compound	symmetry	method	result	lab value
MoSiZr(001)	Pnma	DFT-LDA	specific surface energy 2.7 J/m2	-
HfMgN₂	I4₁/amd	evGW0 from r²SCAN	minimum direct band gap (evGW0) 2.02 eV	-
As₁₆S₁₇	P2	HSE06 hybrid DFT	computed electronic band gap 2.3 eV	-
FeLiNiO₄	P1̄	r2SCAN meta-GGA	computed electronic band gap 0.5 eV	-
Ag₂SSe₃SiZn(001)	Cm	HSE06, as a correction to r²SCAN+rVV10	HSE06 ionization potential 4.97 eV; electron affinity χ calculated with HSE06 3.30 eV	-
hollandite O₈RbV₄	-	r2SCAN meta-GGA	E_f -2.6 eV/atom	-
Ga₁₆Hf₆Pd₇	Fm3̄m	r2SCAN meta-GGA	magnetic moment per atom 0.0 μB per atom	-
Heusler Co₂FeGe	-	r2SCAN meta-GGA	bulk modulus B 212 GPa	-
Na2ZnSiO4	Pc	r²SCAN+rVV10	cell volume per atom 12 Å^3/atom	volume = 12.51 Å³/atom (diffraction)
AlInO₄Zn	Imma	r2SCAN meta-GGA	bulk modulus B 175 GPa	-
Ag₈Al₇O₁₆Sc	P1	r2SCAN meta-GGA	magnetic moment per atom 0.0 μB per atom	-
Al₃SiY₂(213̄1)	R3̄m	r2SCAN meta-GGA	specific surface energy 1.4 J/m2	-
Ir₂Pt	P3̄m1	r2SCAN meta-GGA	modulus of rigidity (G) 164 GPa; Young modulus 423 GPa	-
CuGaSeTe	Cc	r2SCAN meta-GGA	computed electronic band gap 0.6 eV	CuGaSeTe (I-42d): band gap = 1.4 eV (film, optical transmittance and reflectance)
Al₄Si	I4/m	the RPA on formation and cohesion (on r²SCAN's orbitals)	RPA-calculated E_form 0.12 eV/atom; cohesive energy in the random-phase approximation 3.35 eV/atom	-
K2SnO3	Pnma	G0W0@r²SCAN	computed minimum direct gap minus fundamental gap from G0W0, excluding exciton binding 0.00 eV	-